First-principles data

## rock-salt YSe [Fm-3m], at 2 GPa
DFT (PBEsol) results
N(E) within ~0.2 eV of EF: 0.480 states/eV per atom
⟨vF⟩: 8.704 10⁵ m/s
melting point: 2534 K
expt.: YSe (Fm-3m) at ambient pressure: melting point 2390 K (polycrystal, visual polythermal analysis)